{"compound": "rock salt YS", "space_group": "Fm-3m", "method": "HSE", "average volume per atom [Å³ per atom]": 20.8, "experimental value": "volume 20.65 Å³/atom (diffraction)"}
{"compound": "L21 GaMnNi2", "method": "TPSS", "average volume per atom [Å³ per atom]": 11.8}
{"compound": "lead lanthanum bismuth oxide Pb2LaBiO6", "space_group": "C2/m", "method": "SevenNet-0 (machine-learned potential)", "average volume per atom [Å³ per atom]": 16.9}
{"compound": "Ca2GeS3", "space_group": "C2/c", "method": "BLYP", "average volume per atom [Å³ per atom]": 24.2}
{"compound": "MnFeCoNi", "space_group": "I-4m2", "system": "at 12 GPa", "method": "MACE-MPA-0 (machine-learned potential)", "average volume per atom [Å³ per atom]": 10.6}
{"compound": "CaSF6", "space_group": "C2/m", "method": "r²SCAN", "average volume per atom [Å³ per atom]": 15.3}
{"compound": "SC16 AlAs", "method": "GFN1-xTB (tight binding)", "average volume per atom [Å³ per atom]": 19.4, "experimental value": "AlAs (F-43m): volume 22.67 Å³/atom (diffraction)"}
{"compound": "CdGeIn2O5", "space_group": "P3m1", "method": "r2SCAN+rVV10", "average volume per atom [Å³ per atom]": 13.2}
{"compound": "intermetallic MnFe3Co3", "space_group": "Fmm2", "method": "r²SCAN", "average volume per atom [Å³ per atom]": 11.7}
{"compound": "Pb2HfNbO6", "space_group": "P4/mmm", "method": "r²SCAN", "average volume per atom [Å³ per atom]": 13.7}
{"compound": "InSiO", "space_group": "R-3m", "method": "GGA-PBEsol", "average volume per atom [Å³ per atom]": 15.9}
{"compound": "V2MnSn5Si", "space_group": "C2", "system": "+3.6% biaxial strain in the (001) plane", "method": "r²SCAN", "average volume per atom [Å³ per atom]": 20.4}
{"compound": "FeSi-type CrGe", "system": "uniaxial strain ε = +1.5% along [111]", "method": "HSE", "average volume per atom [Å³ per atom]": 16.2}
{"compound": "intermetallic MnFe14Co", "space_group": "Cmmm", "system": "uniaxial strain ε = -0.5% along [100]", "method": "GGA-PBEsol", "average volume per atom [Å³ per atom]": 10.8}
{"compound": "A15 IrTi3", "space_group": "Pm-3n", "system": "uniaxial strain ε = -1% along [001]", "method": "r2SCAN+SOC", "average volume per atom [Å³ per atom]": 15.6, "experimental value": "unstrained IrTi3 (Pm-3n): volume 15.64 Å³/atom (diffraction)"}
{"compound": "intermetallic TiCo2Al2", "space_group": "R3m", "system": "uniaxial strain ε = -1% along [0001]", "method": "GGA-PBEsol", "average volume per atom [Å³ per atom]": 13.0}
{"compound": "indium selenide In3Se", "space_group": "R-3m", "method": "SevenNet-0 (machine-learned potential)", "average volume per atom [Å³ per atom]": 28.7}
{"compound": "W2Co8NiGa", "space_group": "P3m1", "method": "MACE-MPA-0 (machine-learned potential)", "average volume per atom [Å³ per atom]": 11.8}
{"compound": "C6H16O14", "space_group": "P-1", "system": "P = 1 GPa", "method": "rVV10", "average volume per atom [Å³ per atom]": 7.2, "experimental value": "C6H16O14 (P-1) at ambient pressure: volume 7.50 Å³/atom (295 K, diffraction)"}
{"compound": "Ca2GeO4", "space_group": "P2_1/c", "method": "SevenNet-0 (machine-learned potential)", "average volume per atom [Å³ per atom]": 13.6, "experimental value": "Ca2GeO4 (Pnma): volume 14.46 Å³/atom (295 K, diffraction)"}
{"compound": "ordered CoGe0.5Si0.5", "space_group": "Pmma", "method": "GGA-PBEsol", "average volume per atom [Å³ per atom]": 11.7}
{"compound": "hafnium vanadium oxide HfV3O6", "space_group": "R-3", "system": "(0001)-plane biaxial strain: -0.8%", "method": "HSE", "average volume per atom [Å³ per atom]": 11.6}
{"compound": "A15 AlNb3", "system": "P = 1.5 GPa", "method": "HSE", "average volume per atom [Å³ per atom]": 17.1}
{"compound": "La3Ni2S6", "space_group": "I4/mmm", "method": "r²SCAN", "average volume per atom [Å³ per atom]": 22.0}